First-principles data

compound, symmetry, system, experimental value, method, volume [Å³/atom]
GeF2, P2_12_12_1, -, volume = 16.73 Å³/atom (diffraction), rev-vdW-DF2, 15.7
zinc blende MgSe, -, -, -, AM05, 27.0
MgSc2C2, P-6m2, -, -, DFT-PBE, 15.7
Ga6AlSb7, R3m, +1.6% uniaxial strain along [0001], -, PET-OMat-S (machine-learned potential), 30.4
CdHg2Zn3O6, Cm, -, -, DFT (LDA), 13.7
Pb2ZrBaSe7, Imma, -, -, SevenNet-l3i5 (machine-learned potential), 32.0
ferroelectric NbLiO3, R3c, -1.5% [11-20] uniaxial strain, "unstrained NbLiO3 (R3c): volume = 10.62 Å³/atom (300 K, diffraction)", PET-OMAD-S (machine-learned potential), 10.4
CsCl-type AuLi, Pm-3m, -, -, SCAN, 14.6
4H diamond (C), P6_3/mmc, -, "C (Fd-3m): volume = 5.67 Å³/atom (303 K, diffraction)", PET-OMat-S (machine-learned potential), 5.7
SnGe3, P3m1, +1% [0001] uniaxial strain, -, MACE-MPA-0 (machine-learned potential), 26.3
YScTa2Ga4As4, C222, +1% uniaxial strain along [100], -, MACE-MPA-0 (machine-learned potential), 17.2
B2 PdMn, Pm-3m, under biaxial strain of +0.5% in the (001) plane, unstrained PdMn (Pm-3m): volume = 15.63 Å³/atom (diffraction), SevenNet-l3i5 (machine-learned potential), 15.3
MoN, P6_3/mmc, -, MoN (P63mc): volume = 10.01 Å³/atom (diffraction), DFT-PBEsol, 9.8
TiZr2HfN4, Cm, -, -, SevenNet-l3i5 (machine-learned potential), 11.6
L12 Pd3Ti, -, -, volume = 13.94 Å³/atom (diffraction), DFT-PBE, 15.1
Hf3NbO8, Pm-3m, +3% biaxial strain in the (001) plane, -, PET-OMat-S (machine-learned potential), 11.4
GaScN2, R-3m, -, -, MACE-MPA-0 (machine-learned potential), 10.5
Si3Sn, P-4m2, under biaxial strain of -0.8% in the (001) plane, -, DFT (LDA), 22.6
InB2N3, Fmm2, -, -, rev-vdW-DF2, 12.3
wurtzite AlP, -, -, -, PBE+D4, 20.3
Ge2SiC3, P3m1, -, -, DFT-r2SCAN, 11.7
TiO2, Fd-3m, -, TiO2 (P42/mnm): volume = 10.39 Å³/atom (diffraction), CHGNet 0.3.0 (machine-learned potential), 12.6
AlCd7, P4/mmm, -, -, DFT-PBEsol, 20.7
zinc blende ZnO, -, -, ZnO (P63mc): volume = 11.80 Å³/atom (diffraction), DFT-PBE, 12.3